MACE-MPA-0 (a learned potential that was trained on PBE), at its own relaxed structure and not DFT's predicts that rhombohedral gallium trifluoride has a formation energy of -2.58 eV per atom. In the lab, it shows a formation enthalpy of -1163 kJ/mol (298 K). HSEsol gives C15 ZrMo2 in Fd-3m a lattice constant a of 7.513 Å. When ZrMo2 (Fd-3m) is measured, a = 7.59 Å (MgCu2 type, as-cast alloy). MS2 predicts that B2 Hf1 O5 in P2_1/c has a formation energy of -2.88 eV per atom. optB86b-vdW predicts that orthorhombic lead hafnate in Pbam has a bulk modulus of 137 GPa. Experiment gives it a bulk modulus of 142 GPa (orthorhombic perovskite). PBE+D3 gives potassium tantalum oxide in Pm-3m (remark: without LO-TO splitting) a highest zone-center phonon frequency of 522 cm⁻¹. Experimentally, it has a highest zone-centre phonon of 546 cm⁻¹ (single crystal, 300 K, hyper-Raman scattering). DFT-PBE gives barium hexaboride in Pm-3m an isotropic shear modulus of 130 GPa, an isotropic Young's modulus of 300 GPa, an isotropic Poisson's ratio of 0.154, an elastic constant C11 of 383 GPa, an elastic constant C12 of 25.3 GPa and an elastic constant C13 of 25.3 GPa. Experiment gives BaB6 (Pm-3m) a Young's modulus of 385.4 GPa (293 K). MS2 predicts that Ba2 O18 Te3 V4 in C2/c has a volume of 15.2 Å³ per atom. As measured, Ba2 O18 Te3 V4 (C2/c) has a volume of 15.09 Å³/atom (293 K, diffraction). DFT-PBEsol predicts that B1 Be2 H1 O4 in Pbca has a formation energy of -2.42 eV per atom. OFR2 predicts that Co2TiSi in Fm-3m has a volume of 11.6 Å³ per atom. MS2 gives YMnO3 in P63cm a lattice constant a of 6.101 Å and a lattice constant c of 11.447 Å. Experiment gives it a = 6.115, c = 11.378 Å (powder, 298 K, synchrotron XRD). PBE0 gives YSi2 in P6/mmm a formation energy of -0.50 eV per atom. DFT (r2SCAN) gives Ag8 S6 Si1 in Pna2_1 (remark: it relaxed far from the starting structure) a volume of 19.8 Å³ per atom. Experimentally, it has a volume of 19.59 Å³/atom (diffraction).